First-principles data

- PtPdNi₂Ge₄ in Pm, under biaxial strain of +2.25% in the (001) plane: DFT (PBEsol) calculated band gap 0.00 eV
- ZnSiO₃ in Cm: HSE06@PBE calculated band gap 2.97 eV
- NaInSe2 in R-3m, +2.4% uniaxial strain along [1-100]: HSE06@PBE calculated band gap 1.72 eV
- wurtzite ZnTe: PBEsol0 calculated band gap 2.59 eV; vs experimental value: ZnTe (P63mc): band gap = 2.3 eV (nanostructure, micro-photoluminescence of single nanowires at room temperature)
- beta-GaSe: HSE06@PBE calculated band gap 1.60 eV; vs experimental value: band gap = 2.0 eV
- SnGe₂O₆ in C222, cell parameters taken from TiGe₂O₆: PBE0 calculated band gap 5.30 eV
- BaCaHfZrO₆ in Pmmm: r2SCAN meta-GGA calculated band gap 3.98 eV
- Pt₂Pb₇Sn in Cm: DFT (PBEsol) calculated band gap 0.00 eV
- Li2TaNbO6 in C2, +1% uniaxial strain along [010], other dimensions held: HSE06@PBE calculated band gap 5.76 eV
- ordered Zr₀.₅Ti₀.₅O₂ in Pc, under +1.8% shear between [001] and [010]: DFT (PBEsol) calculated band gap 2.88 eV; vs experimental value: unstrained Zr0.5Ti0.5O2 (alloy, Pbcn): band gap = 3.65 eV (diffuse reflectance at room temperature)
- Na₂Sb₂TeSe₃ in Pm, under biaxial strain of -2% in the (001) plane: DFT (PBE) calculated band gap 0.78 eV
- rocksalt ZrN in Fm3̄m, at 4 gigapascals: DFT (PBEsol) calculated band gap 0.00 eV; vs experimental value: ZrN (Fm-3m) at ambient pressure: band gap = 0 eV (a metal, no gap)
- InAl2N3 in P63mc, +1.12% shear strain between [1-100] and [0001]: HSE06@PBE calculated band gap 2.44 eV
- Na2ZnO2 in P21/c: DFT (PBE) calculated band gap 1.45 eV
- MnCoNi2 in Pmmm, -2.4% biaxial strain in the (001) plane, other dimensions held: r2SCAN meta-GGA (remark: not the ground state) calculated band gap 0.00 eV
- Cu₂InAlS₄ in I4̄: BLYP+D3 calculated band gap 0.94 eV
- Li3TaNb2O9 in Cm: DFT-LDA calculated band gap 2.70 eV
- Li2InAs in P63/mmc, at 2 GPa: DFT-LDA calculated band gap 0.00 eV
- Sn₃CdO₄ in Amm2, cell parameters taken from Sn₃ZnO₄: PBE+D3(BJ) calculated band gap 0.00 eV
- cubic perovskite CaHfO₃: HSE06@PBE calculated band gap 5.36 eV
- GeCuPF in P4/mmm, on the lattice of SnCuPF: LDA (VWN) calculated band gap 0.00 eV
- SnO₂ in I4₁/amd, cell parameters taken from TiO₂: HSE03 calculated band gap 4.99 eV; vs experimental value: unstrained SnO2 (rutile, P42/mnm): band gap = 3.7 eV
- ordered Ga₀.₆₂₅Al₀.₃₇₅N in Cm: r2SCAN+D3(BJ) calculated band gap 3.03 eV
- AgB₃P₃ in Pm: DFT-LDA calculated band gap 0.00 eV